DFT results

| compound | space group | system | method | remark | result | measured |
|---|---|---|---|---|---|---|
| AgAlTe2 | I-42d | (110) surface, 6.6 Å film | HSE06@PBE | - | VBM depth below vacuum 5.86 eV | - |
| Si3GeN4O2 | P1 | - | MACE-MPA-0 (machine-learned potential) | - | mean atomic volume 12.7 Å^3/atom | - |
| ordered W0.5Mo0.5Te2 | Cm, No. 8 | two-dimensional structure, 2 layers thick | RPBE | - | computed minimum vertical band gap 1.039 eV | - |
| InGaAsBi (11-20) surface | R3m, No. 160 | film thickness 13.2 Å | DFT-PBEsol | - | computed minimum vertical band gap 0.278 eV | - |
| ordered AlTe0.5Se0.5 | - | P_Se in a sheet, on 1 of 9 sublattice sites | DFT-PBEsol | doubtful | VBM depth below vacuum 5.22 eV | - |
| ordered Sn0.5Ge0.25Si0.25 | R3m, No. 160 | neutral Sn_Ge, calculated in a cell of 28 atoms | DFT-HSE06 | - | computed maximum bandgap in the neighbourhood of the Fermi energy 0.817 eV; computed HOMO-LUMO gap 0.817 eV | - |
| Sn | I4/mmm, No. 139 | - | r2SCAN+rVV10 | - | mean atomic volume 36.9 Å^3/atom | Sn (I41/amd): volume = 27.06 Å³/atom (298 K, diffraction) |
| WC-type TaC | P-6m2, No. 187 | neutral Vac_C, calculated in a cell of 36 atoms | DFT (LDA) | - | D(E) averaged from about 0.4 eV below to about 0.4 eV above E_F 0.670 states/eV per atom | - |